HSE06+BSE gives monoclinic C$_{3}$F$_{5}$AuClN (P2$_{1}$/m) a binding energy of the lowest Q = 0 exciton of 2.041 eV and a lowest dipole-allowed exciton energy of 2.464 eV.
GGA-PBEsol predicts that BaZnCdGa2 (Imm2) has a calculated band gap of 0.00 eV.
PET-OMat-S (machine-learned potential) gives tetragonal Ir$_{3}$NiCu$_{2}$ (P4mm) a Voigt–Reuss–Hill shear modulus of 106.9 GPa, a polycrystalline Young's modulus (Hill) of 277.1 GPa, a second-order elastic constant C$_{11}$ of 401.0 GPa, a second-order elastic constant C$_{12}$ of 140.6 GPa, a second-order elastic constant C$_{13}$ of 181.3 GPa and a second-order elastic constant C$_{33}$ of 257.3 GPa.
HSE06+D3 gives NbF5 (P4/n) a volume of 14.5 Å^3/atom. In the lab, NbF5 (C2/m) shows a volume of 14.72 Å³/atom (diffraction).
r2SCAN+D3(BJ) gives monoclinic CuInBr$_{4}$ (C2/m) (-2.4% equibiaxial strain in (100)) a calculated band gap of 0.70 eV.
r²SCAN gives monoclinic CdAsP (C2) (at 0.5 GPa) a density of states N(E) averaged over approximately E$_{F}$ ± 0.2 eV of 0.288 states/eV per atom.
vdW-DF-cx gives TaMoCo (I4mm) a density of states N(E) averaged over approximately E$_{F}$ ± 0.2 eV of 1.341 states/eV per atom, a mean Fermi speed of 2.702 10⁵ m/s, a spin polarisation near the Fermi level of -2.11 % and a largest local spin magnetic moment μ$_{spin}$ of 0.923 μ_B.
r2SCAN+D3(BJ) predicts that orthorhombic Al$_{2}$NP (Pmma) (remark: doubtful: the cells may differ in a second way, such as a distortion that only some of them made, so their differences needn't come from the stated change) has a volume of 14.1 Å^3/atom.